First-principles data

| Compound | Space group | Theory | Result | expt. |
|---|---|---|---|---|
| In<sub>2</sub>Cu | #164 | PBEsol | mean atomic volume 20.0 Å3/atom | - |
| ordered Sn<sub>0.375</sub>Si<sub>0.625</sub> | #215 | PBEsol | effective mass of electrons 0.17 m₀ | - |
| rock-salt YSe | #225 | r2SCAN | DOS within ~0.2 eV of E<sub>F</sub> 0.489 states/eV per atom; mean carrier speed at the Fermi energy 8.609 10⁵ m/s | - |
| RhCuAg<sub>2</sub> | #123 | PBEsol | longitudinal sound speed in the polycrystalline material 4.583 km/s; polycrystalline shear wave velocity 2.165 km/s; Θ<sub>D</sub> (elastic) 297.2 K | - |
| WMoCuAl<sub>5</sub> | #123 | r2SCAN | DOS within ~0.2 eV of E<sub>F</sub> 0.094 states/eV per atom; Voigt–Reuss–Hill shear modulus 115.0 GPa; Young's modulus E in the Hill approximation 279.4 GPa; elastic stiffness constant C<sub>11</sub> 274.3 GPa; elastic stiffness constant C<sub>12</sub> 145.0 GPa; elastic stiffness constant C<sub>13</sub> 74.93 GPa | - |
| LuHgSn | #216 | PBEsol | mean atomic volume 26.0 Å3/atom | - |
| Cu<sub>3</sub>TaSe<sub>4</sub> | #215 | HSE06 | calculated band gap 2.51 eV | optical gap 2.35 eV (at an unstated temperature, by optical absorption) |
| Zn4SO3 | P-43m | LDA | alloy formation enthalpy from the F-43m parent compounds ZnS and ZnO 77.77 meV atom⁻¹ | - |